Calculated properties

We ran DFT (PBEsol) on Zn3InAlO6 in R3m (at 10 GPa) and found that its volume is 11.2 Å^3/atom.
When CuGaS2 in Amm2 is calculated with DFT (PBEsol), the volume is 18.4 Å^3/atom. Measurements on CuGaS2 (I-42d) find a volume of 18.75 Å³/atom (diffraction).